DFT results

We ran PBEsol on Al3Co2Rh (space group No. 123) and found that its density of states within about 0.2 eV of the Fermi level is 0.431 states/eV per atom, its spin polarisation near the Fermi level is 12.47 % and its largest spin moment on one atom is 0.088 μB.
We ran PBEsol on a CoRuNb(10-10) slab (space group No. 194) (14.5 Å thick film) and found that its net moment is 0.05 μB/atom.
We ran r2SCAN on Ga4TeSe2S (space group No. 6) (remark: doubtful: it includes the strain energy of another functional's geometry) and found that its energy of formation is -0.64 eV/atom.
We ran r2SCAN on La6RhSn2 (space group P-62m) and found that its lattice constant a is 8.525 Å, its lattice constant c is 4.504 Å, its density is 6.874 g/cm³, its mean distance to the nearest neighbour is 3.211 Å and its shortest distance between two atoms is 2.990 Å.
When Sc2HfIn (space group P4/mmm) is calculated with r2SCAN, the density of states within about 0.2 eV of the Fermi level is 0.881 states/eV per atom and the mean Fermi velocity is 3.432 10⁵ m/s.
We ran HISS on the (100) surface of LaRhGa3 (space group I4mm) (8.6 Å film) and found that its work function is 3.98 eV.
We ran HSE06 on Na3TaS4 (sodium tetrathiotantalate) (space group No. 121) and found that its lattice constant a is 6.197 Å, its lattice constant c is 11.85 Å, its density is 2.760 g/cm³, its mean distance to the nearest neighbour is 2.468 Å and its shortest distance between two atoms is 2.275 Å.
As measured, undoped ZnSe (F-43m) has a band gap of 2.58 eV (298 K, direct). We ran r2SCANh on Ni substituting for Zn in zinc-blende ZnSe (space group F-43m) (25% Ni) (remark: doubtful: the run may have ended in a false, metastable or unconverged electronic or spin state) and found that its theoretical widest gap near the Fermi level is 0.772 eV, its theoretical gap between filled and empty levels is 0.772 eV and its largest spin moment on one atom is 1.571 μB.
We ran LDA on a NiFeTi4(010) slab (space group No. 65) (14.3 Å thick film) (remark: doubtful) and found that its work function is 4.02 eV.
We ran r2SCAN+SOC on a BiAu(010) slab (space group No. 70) (9.1 Å thick film) (remark: doubtful) and found that its density of states within about 0.2 eV of the Fermi level is 0.515 states/eV per atom.
We ran HSE06 on NaKCsI3 (space group No. 12) and found that its theoretical band gap is 4.57 eV.
We ran PBEsol on Sn on the In site (site 3 of 3) in GaIn2N3 (space group No. 115) (substitution level 1/16) and found that its theoretical gap between filled and empty levels is 0.000 eV.
Measurements on CoZr3 (Cmcm) find a volume of 19.83 Å³/atom (diffraction). When CoZr3 (space group No. 63) is calculated with SevenNet-l3i5 (machine-learned potential), the volume is 19.9 Å³/atom.
When Hf2AsP (space group No. 194) is calculated with r2SCAN, the theoretical band gap is 0.00 eV.
We ran HSE06 on In4TeS3 (space group No. 6) and found that its theoretical widest gap near the Fermi level is 1.716 eV and its theoretical gap between filled and empty levels is 1.716 eV.
We ran r2SCAN+SOC on a Nb2Ta2CN3(11-20) slab (space group No. 164) (7.7 Å thick film) and found that its theoretical band gap is 0.00 eV.
We ran PET-OMat-S (machine-learned potential) on a Fe3As(10-10) slab (space group No. 194) (4.3 Å thick film) and found that its surface energy is 0.99 J/m2.
When an isolated sheet of TeSe2 (space group No. 166) (5 layers thick) is calculated with r2SCAN+D3(BJ), the ionization energy is 5.60 eV.
We ran HSE06 on NaLi2Ba3SbBi2 (space group No. 38) and found that its energy of formation is -0.97 eV/atom.
We ran HSE06 on Bi on the Te site in HfCu2Rb2Te4 (space group No. 21) (substitution level 1/16) and found that its lattice constant a is 6.282 Å, its lattice constant b is 14.96 Å, its lattice constant c is 6.281 Å, its mean distance from the doped site to its 3 nearest neighbours is 2.765 Å and its change in volume per atom is 0.256 %.
We ran PBEsol on a RhMnAs(11-20) slab (space group No. 186) (4.0 Å thick film) and found that its mean distance to the nearest neighbour is 2.473 Å, its distance between the film's outermost nuclei is 2.594 Å and its shortest distance between two atoms is 2.438 Å.
When Co2SrGeN (space group No. 63) is calculated with r2SCAN, the density of states within about 0.4 eV of the Fermi level is 0.531 states/eV per atom.
When a neutral Ca vacancy in PtPdCaGe2 (space group No. 119) (25-atom supercell, elemental reference states) is calculated with HSE06 (remark: doubtful: it includes the strain energy of another functional's geometry), the defect formation energy is 3.32 eV.
We ran r2SCAN on Ni on the Mn site in L21 InPd2Mn (substitution level 1/8) and found that its density of states within about 0.4 eV of the Fermi level is 0.427 states/eV per atom, its spin polarisation near the Fermi level is -18.66 %, its net spin moment of the cell is 31.7 μB and its largest spin moment on one atom is 4.308 μB.